ScGaN₂ (space group R-3m, No. 166); PBE; mean clamped-ion dielectric constant: 8.857
B4 ZnO, +1% uniaxial strain along [0001]; PBE (remark: doubtful); mean clamped-ion dielectric constant: 5.636; vs experimental value: unstrained ZnO (P63mc): electronic permittivity 3.7
B1 CsF; PBEsol; mean clamped-ion dielectric constant: 2.417; vs experimental value: electronic permittivity 2.16 (293 K)
rock-salt CaS (space group Fm-3m, No. 225); PBE; mean clamped-ion dielectric constant: 4.989; n∞ (orientational average): 2.234; optical birefringence (extraordinary minus ordinary): 0.000
ZnSe (space group P4/nmm, No. 129), +3% biaxial strain in the (001) plane, other dimensions held; PBE+D3(BJ) (remark: doubtful); mean clamped-ion dielectric constant: 7.389; vs experimental value: unstrained ZnSe (F-43m): electronic permittivity 5.9
wurtzite MgO, +5.4% shear strain between [1-100] and [0001]; PBE+D3(BJ)-ATM; mean clamped-ion dielectric constant: 3.037; n∞ (orientational average): 1.743; vs experimental value: unstrained MgO (Fm-3m): refractive index 1.74 (mean index); unstrained MgO (NaCl type, Fm-3m): electronic permittivity 2.95 (infrared reflectivity oscillator fit)
InAl₂N₃ (space group P3m1, No. 156), on the lattice of GaAl2N3; PBEsol; mean clamped-ion dielectric constant: 5.435
2H-AlN, -4.5% biaxial strain in the (11-20) plane; PBEsol; mean clamped-ion dielectric constant: 4.509; n∞ (orientational average): 2.123; vs experimental value: unstrained AlN (P63mc): electronic permittivity 4.6, refractive index 2.15 (at 413.3 nm)
ZrS2 (space group P-3m1); PBEsol; mean clamped-ion dielectric constant: 10.55; vs experimental value: electronic permittivity 9.23 (in the basal plane, infrared reflectivity)
wurtzite BeO (space group P63mc), +1.6% uniaxial strain along [0001], other dimensions held; PBE; mean clamped-ion dielectric constant: 3.102; vs experimental value: unstrained BeO (wurtzite, P63mc): electronic permittivity 3
AlGa₂N₃ (space group Imm2, No. 44), +1.5% biaxial strain in the (001) plane, other dimensions held; r2SCAN; mean clamped-ion dielectric constant: 5.115; n∞ (orientational average): 2.262
InAlO₃ (space group R3m, No. 160); PBE+D3(BJ) (remark: doubtful); mean clamped-ion dielectric constant: 5.509; n∞ (orientational average): 2.347
InGaS₂ (space group P-6m2, No. 187), -3% uniaxial strain along [0001]; PBE+D3(BJ) (remark: doubtful); mean clamped-ion dielectric constant: 7.219; n∞ (orientational average): 2.687
CSi2N4 (space group P21/m); PBE; mean clamped-ion dielectric constant: 4.753; n∞ (orientational average): 2.180
B2 CsCl, +1.5% biaxial strain in the (001) plane; PBE; mean clamped-ion dielectric constant: 2.698; wavenumber of the lowest-lying optical phonon at the Brillouin zone centre (negative if imaginary): 67.49 1/cm; vs experimental value: unstrained CsCl (Pm-3m): electronic permittivity 2.6 (table mostly at 300 K)
γ-In₂S₃ (space group P-3m1, No. 164), -1% biaxial strain in the (0001) plane; PBE+D3(BJ) (remark: doubtful); mean clamped-ion dielectric constant: 7.920; n∞ (orientational average): 2.814; vs experimental value: In2S3 (β, I41/amd): electronic permittivity 6.5 (300 K, n-type); In2S3 (γ, P-3m1): refractive index 3.06 (300 K, As-doped)
YSc4InN6 (space group Cm), +3.6% shear strain between [010] and [001]; r2SCAN (remark: doubtful); mean clamped-ion dielectric constant: 8.793; n∞ (orientational average): 2.965
BaTiO3 (space group Amm2); PBEsol; mean clamped-ion dielectric constant: 5.615; n∞ (orientational average): 2.369; vs experimental value: refractive index 2.395 (orthorhombic, at 589 nm, least principal value); BaTiO3 (P4mm): electronic permittivity 5.76 (approximate, square of visible refractive index 2.4)
YSc₂InN₄ (space group I-4m2, No. 119), -2% uniaxial strain along [001]; PBEsol (remark: doubtful); mean clamped-ion dielectric constant: 10.40; n∞ (orientational average): 3.224
15R-SiC (space group R3m, No. 160); r2SCAN; mean clamped-ion dielectric constant: 6.612; n∞ (orientational average): 2.571; optical birefringence (extraordinary minus ordinary): 0.043; vs experimental value: electronic permittivity 6.52 (15R, in the basal plane, 300 K), refractive index 2.69 (15R, at 589.5 nm, along c, 300 K); SiC (15-layer polytype, R3m): size of the birefringence 0.0474 (doped, at 584 nm, interference fringes in a prism)
Mg₂HfZrO₆ (space group P4/mmm, No. 123); PBEsol (remark: doubtful); mean clamped-ion dielectric constant: 5.147; n∞ (orientational average): 2.269
Zn₃SeTe₂ (space group I-4m2, No. 119), +2.4% uniaxial strain along [001], other dimensions held; PBEsol (remark: doubtful); mean clamped-ion dielectric constant: 8.774
TiSi₂C₃ (space group I-4m2, No. 119), +2% biaxial strain in the (001) plane; PBE (remark: doubtful); mean clamped-ion dielectric constant: 10.89
beta-NaFeO2-type MgSiN₂; RPBE; mean clamped-ion dielectric constant: 4.298